DFT results

zinc-blende SiGe in F-43m, +1.6% biaxial strain in the (110) plane | Tersoff (force field) | lowest optical phonon at the zone centre (negative if imaginary): 428.0 cm⁻¹
CaMn2As2 in P-3m1, -1% biaxial strain in the (0001) plane | PBEsol | largest spin moment on one atom: 3.436 μB
monoclinic ZrTa2C3 in #12, Immm order | PBE | lattice constant a: 5.569 Å | lattice constant b: 9.644 Å | lattice constant c: 3.213 Å | density: 11.52 g/cm³ | mean distance to the nearest neighbour: 2.252 Å
rhombohedral ScYAl2O6 in #146 | MACE-MPA-0 (machine-learned potential) | bulk modulus: 177 GPa
triclinic Li4Rh3CoO8 in #2 | r2SCAN | largest spin moment on one atom: 2.790 μB
tetragonal LaSc2S4Br in #123, +1.5% shear strain between [001] and [100] | PBE | hole mass (harmonic mean over directions): 0.566 m_e | energy relative to the unstrained cell: 0.143 meV/atom | shear stress: 0.102 GPa
TiO2 in P42/nmc | PET-OMAD-S+D3(BJ) (machine-learned potential) | volume: 9.4 Å³ per atom [observed: TiO2 (P42/mnm): volume 10.38 Å³/atom (diffraction)]
trigonal Pb2SeTe in #156 | AM05 (remark: without LO-TO splitting) | highest zone-center phonon frequency: 120 cm⁻¹
rhombohedral CdZnSi2O6 in #146, +1.5% biaxial strain in the (0001) plane | r2SCAN | volume: 10.0 Å³ per atom
TiSi2C2Sn in P3m1 | PBEsol | net magnetic moment: 0.05 μB per atom
Au5CuSn6 in P-3m1, +1.6% biaxial strain in the (0001) plane | PBEsol | volume: 22.3 Å³ per atom
WC-type NbN in #187 | PET-MAD-S 1.6 (machine-learned potential) | lowest optical phonon at the zone centre (negative if imaginary): 501.9 cm⁻¹
rhombohedral CuCrO2 in #166 | PBE | largest spin moment on one atom: 2.436 μB [observed: ordered moment 2.8 μB (for Cr, give or take 0.2, the largest moment of an elliptical helix, at 5 K, by neutron diffraction, on a single crystal)]
orthorhombic Fe4Co5Pd in #65 | LDA | density of states within about 0.2 eV of the Fermi level: 1.385 states/eV per atom | spin polarisation near the Fermi level: -6.75 % | largest spin moment on one atom: 2.561 μB
tetragonal Mg3Ag2P2S in #123 | PBEsol | formation energy: -0.51 eV per atom
bcc Fe in #229 | PBEsol | bulk modulus: 216 GPa [observed: bulk modulus 166.4 GPa (body-centered cubic, ultrasonic)]
cubic Li2O in #224 | rigid-ion Morse (force field) | lowest optical phonon at the zone centre (negative if imaginary): -61.00 cm⁻¹
Ti3Ni3Al2 in Pm | PBE (remark: doubtful: it includes the strain energy of another functional's geometry) | formation energy: -0.40 eV per atom
tetragonal SnSi2Ge3 in #119, +0.75% biaxial strain in the (001) plane | PET-OMat-S (machine-learned potential) (remark: without LO-TO splitting) | highest zone-center phonon frequency: 366 cm⁻¹
orthorhombic TaW in #65 | PET-MAD-S 1.6 (machine-learned potential) | shear modulus (Hill average): 70.39 GPa | Young's modulus (Hill average): 188.0 GPa | Poisson's ratio (Hill average): 0.336 | longitudinal speed of sound in a polycrystal: 3.980 km/s | transverse speed of sound in a polycrystal: 1.980 km/s | elastic Debye temperature: 257.9 K
KNO3 phase IV in Pnma, +1% biaxial strain in the (001) plane | PBE | computed smallest direct gap: 2.958 eV
trigonal Pt2SnTe6 in #164, -3% uniaxial strain along [1-100], other dimensions held | r²SCAN+D3(BJ) | computed band gap: 0.00 eV
GeZrO4 in Pc | PBEsol | density: 5.984 g/cm³ | mean distance to the nearest neighbour: 1.869 Å | lattice constant a: 4.854 Å | lattice constant b: 4.935 Å | lattice constant c: 5.311 Å | β of the conventional cell: 96.20 °
C, 2D sheet, +3% uniaxial strain along a shortest lattice vector | PET-MAD-S 1.6 (machine-learned potential) | lowest optical phonon at the zone centre (negative if imaginary): 816.2 cm⁻¹
hexagonal MoNbS4 in #187 | PBE+D3(BJ) | volume: 17.9 Å³ per atom
triclinic CdV2P4O14 in #2 | PBE+U | computed gap between filled and empty bands at the mesh's k-points, which can be wider than the band gap (0 if under 0.1 eV): 2.02 eV
rhombohedral Ga3Pb2S2 in #166 | PBEsol | density: 7.472 g/cm³ | mean distance to the nearest neighbour: 2.802 Å | lattice constant a: 5.906 Å | lattice constant c: 15.18 Å | mean distance from the Ga site to its 2 nearest neighbours: 2.727 Å
trigonal Ge3Pb2C3 in #156 | PBEsol (remark: doubtful: it includes the strain energy of another functional's geometry) | formation energy: 0.47 eV per atom
trigonal W2Se3Te in #156 | PBE0@PBE | computed smallest direct gap: 2.389 eV
trigonal SnZn3O4 in #156, at 8 GPa | PBEsol | lattice constant a: 3.189 Å | lattice constant c: 11.24 Å | density: 6.354 g/cm³ | mean distance to the nearest neighbour: 1.973 Å | shortest distance from O to its first shell of neighbours: 1.929 Å | longest distance from O to its first shell of neighbours: 2.234 Å
orthorhombic Ba3ZrTi2O9 in #25, -2.4% uniaxial strain along [010] | rigid-ion Morse (force field) (remark: doubtful) | volume: 13.4 Å³ per atom
wurtzite AlN in #186 | PET-OMAD-S (machine-learned potential) | shear modulus (Hill average): 117.0 GPa | Young's modulus (Hill average): 292.1 GPa | elastic constant C11: 370.1 GPa | elastic constant C12: 130.8 GPa | elastic constant C13: 93.81 GPa | elastic constant C33: 362.0 GPa [observed: shear modulus 127 GPa (typical polycrystalline ceramic, density 3.23 g/cm3), Young's modulus 310 GPa (ceramic, 99.8% purity), C11 411 GPa (wurtzite, single crystal, Brillouin scattering), C12 140 GPa, C13 98.9 GPa (single crystal, 300 K), C33 395 GPa (wurtzite)]